DFT results

γ-titanium aluminide(101) (6.9-Å-thick slab) was studied in r2SCAN, where its mean nearest-neighbour distance equals 2.767 angstrom, its height difference between the highest and lowest nuclei in the film equals 4.737 angstrom and its min. internuclear distance equals 2.728 angstrom. A 2D sheet of MoTe₂ (molybdenum ditelluride) was studied in r2SCAN, where its conduction band minimum below the vacuum level equals 3.88 eV. Within rev-vdW-DF2, trigonal AlBCO (P3m1) is found to have a lattice parameter a of 2.841 angstrom, a lattice constant c of 5.629 angstrom, a density of 2.777 g/cc, a mean nearest-neighbour distance of 1.711 angstrom and an average interlayer spacing of 5.629 angstrom. The neutral point defect S_Mo (next to 6 Se) in hexagonal MoSSe (P6̄m2) (24-site supercell) was studied in PBE+D3(BJ), where its mean outward NN displacement Δr around the defect equals 0.039 angstrom and its largest displacement of a host atom equals 0.095 angstrom. NiWO4 (P2/c) was studied in HSE06, where its largest local spin magnetic moment μ_spin equals 1.712 Bohr magnetons. Experimentally, it has an ordered moment of 2.25 μB (for Ni, by neutron diffraction, on a single crystal). rhombohedral MgCaLi₄Si₂ (R3m) was studied in PET-OMat-S (machine-learned potential), where its modulus of rigidity (Hill average) equals 20.88 GPa, its aggregate Young's modulus Y (VRH) equals 51.18 GPa, its c11 equals 83.57 GPa, its c12 equals 14.23 GPa, its c13 equals 19.10 GPa and its c33 equals 32.42 GPa. beta-molybdenum disilicide(0001) (4.4-Å-thick slab) was studied in r2SCAN, where its γ_surf equals 2.16 J m-2. Within r2SCAN, orthorhombic Ti₂CN(010) (Cmmm) (4.2-Å-thick slab) is found to have a calculated band-gap energy of 0.00 eV. Within r2SCAN, TlSe-type thallium indium diselenide is found to have a hole eff. mass (directional harmonic avg.) of 0.561 mₑ. Br substituting for Te in rock-salt PbTe (Fm-3m) (1 in 16) was studied in SevenNet-l3i5 (machine-learned potential), where its ΔE_sub equals -0.66 eV. Within PET-MAD-S 1.6 (machine-learned potential), tetragonal PtCs₂Cl₅F (I4mm) is found to have a modulus of rigidity (Hill average) of 7.36 GPa, an aggregate Young's modulus Y (VRH) of 18.36 GPa, a highest Gamma-point phonon wavenumber of the calculated cell of 505.1 cm^-1, an energy relative to the composition-weighted average of Cs₂PtF₆ and Cs₂PtCl₆ in their Fm3̄m forms of 17.03 meV/atom, a ν_VRH of 0.247 and a longitudinal sound speed in the polycrystalline material of 2.307 km s⁻¹. Within PBE, Y2AlInN4 (Pmm2) (remark: doubtful: it includes the strain energy of another functional's geometry) is found to have an energy relative to the composition-weighted average of Y₃InN₄ and Al₃InN₄ in their Pmmm forms of 99.39 meV/atom. Within PET-MAD-S 1.6 (machine-learned potential), hexagonal SnAlSr (P6₃/mmc) is found to have a cell volume per atom of 29.0 Å3/atom. Within r2SCAN, TaNbAsP (Imm2) (remark: doubtful) is found to have an average Fermi velocity of 3.258 10⁵ m/s. A sheet of brucite MgH2O2 (P-3m1) (5 layers) was studied in r²SCAN+D4, where its conduction band minimum below the vacuum level equals 0.58 eV. Within PBEsol, orthorhombic CuNiIrRu(110) (Pmm2) (8.7-Å-thick slab) is found to have an E_vac − EF of 5.23 eV. The neutral point defect Vac_Ir in a sheet of IrO₂ (iridium oxide) (O-rich environment, 36 atoms per supercell) was studied in PBEsol, where its defect formation energy equals -1.57 eV. monoclinic Al₂GaIn₂As₅(010) (Cm) (4.1-Å-thick slab) was studied in PBEsol, where its ionization potential (IP) equals 5.35 eV. Within HSE06, the point defect Ru_Ti (site 2 of 2) in trigonal Ti₃Sr₂BaO₉ (P3̄m1) (1 out of 6) is found to have a calculated E_gap (HOMO-LUMO) of 0.000 eV. Within SCAN, a 2D sheet of trigonal Pt₂HfS₆ (P3̄1m) (1-layer) is found to have a conduction band minimum below the vacuum level of 4.59 eV. The neutral point defect Hᵢ in tetragonal SnTi₂Pb₃O₉ (P4mm) (30-site supercell) was studied in revTPSS, where its net spin magnetic moment per cell equals 0.969 Bohr magnetons and its largest local spin magnetic moment μ_spin equals 0.235 Bohr magnetons. thortveitite-type indium disilicate was studied in SevenNet-l3i5 (machine-learned potential), where its cell volume per atom equals 12.4 Å3/atom. In experiments on In2Si2O7 (C2/m), the volume is 11.89 Å³/atom (300 K, diffraction). Within PBE, P substituting for C (next to 4 V and 2 Zr) in ZrVC2 (P4/mmm) (1 in 16) (remark: doubtful: it includes the strain energy of another functional's geometry) is found to have a ΔE_sub of -0.17 eV. The (001) surface of Ruddlesden-Popper Ba2PbO4 (I4/mmm) (19.9 Å film) was studied in PBEsol, where its calculated band-gap energy equals 1.36 eV. In experiments on bulk Ba2PbO4 (tetragonal, I4/mmm), the band gap is 1.7 eV (powder).